Calculated properties

At the LAK level, orthorhombic FePd₂Pt (Pmmm) shows a density of states within about 0.2 eV of the Fermi level of 0.656 states/eV per atom, a mean Fermi velocity of 4.258 10⁵ m/s, a spin polarisation near the Fermi level of -56.23 % and a largest spin moment on one atom of 3.425 μB.
According to r²SCAN, Co (Im-3m) has a density of states within about 0.2 eV of the Fermi level of 0.954 states/eV per atom, a mean Fermi velocity of 4.941 10⁵ m/s, a spin polarisation near the Fermi level of -71.89 % and a largest spin moment on one atom of 2.028 μB. When Co (Im-3m) is measured, the ordered moment is 1.7 μB (film, for Co).
At the GGA-PBEsol level, V2HfTa2C5 (Immm) (+0.8% biaxial strain in the (010) plane) (remark: doubtful: the k-mesh, or the interpolation on it, may be too coarse) shows a density of states within about 0.2 eV of the Fermi level of 0.374 states/eV per atom.
According to GGA-PBE, rhombohedral LiSnTeSe (R3m) (keeping the AgSnTeSe lattice) has a density of states within about 0.2 eV of the Fermi level of 0.347 states/eV per atom and a mean Fermi velocity of 5.906 10⁵ m/s.
At the GGA-PBE level, monoclinic ordered HgGa₀.₅Al₀.₅O₂ (P2/m) (external pressure of 7.5 GPa) shows a density of states within about 0.2 eV of the Fermi level of 0.424 states/eV per atom.
According to GGA-PBE, NiAs-type CrTe (P6₃/mmc) ((0001) biaxial strain, ε∥ = +2%, ε⊥ = 0) (remark: not the ground state) has a density of states within about 0.2 eV of the Fermi level of 1.252 states/eV per atom, a mean Fermi velocity of 2.940 10⁵ m/s, a largest spin moment on one atom of 3.450 μB, an energy relative to the unstrained cell of 6.129 meV/atom and a mean in-plane stress, positive in tension of 2.193 GPa. As measured, unstrained CrTe (NiAs type, P63/mmc) has an ordered moment of 2.45 μB (for Cr).
According to r²SCAN, monoclinic Co₄NiIrCu₂ (P2/m) has a density of states within about 0.2 eV of the Fermi level of 0.928 states/eV per atom, a spin polarisation near the Fermi level of -64.57 % and a largest spin moment on one atom of 1.993 μB.
According to GGA-PBEsol, rhombohedral TiHfCN (R3̄m) (+1% [112̄0] uniaxial strain) has a density of states within about 0.2 eV of the Fermi level of 0.317 states/eV per atom, an energy relative to the unstrained cell of 1.497 meV/atom and a uniaxial stress, positive in tension of 4.447 GPa.
According to r²SCAN, tetragonal LaCu₂Sn₂ (P4/nmm) (+1.5% [001] uniaxial strain) (remark: doubtful: the k-mesh, or the interpolation on it, may be too coarse) has a density of states within about 0.2 eV of the Fermi level of 0.322 states/eV per atom.
At the GGA-PBE level, hexagonal TlBi₂ (P6/mmm) shows a density of states within about 0.2 eV of the Fermi level of 0.499 states/eV per atom.
At the GGA-PBEsol level, orthorhombic In₄N₃As (Amm2) (under biaxial strain of -1% in the (010) plane) shows a density of states within about 0.2 eV of the Fermi level of 0.125 states/eV per atom.
At the revPBE level, trigonal TaCr₄CN₄ (P3m1) (keeping the TaNb₄CN₄ lattice) shows a density of states within about 0.2 eV of the Fermi level of 0.471 states/eV per atom, a spin polarisation near the Fermi level of 26.55 % and a largest spin moment on one atom of 2.872 μB.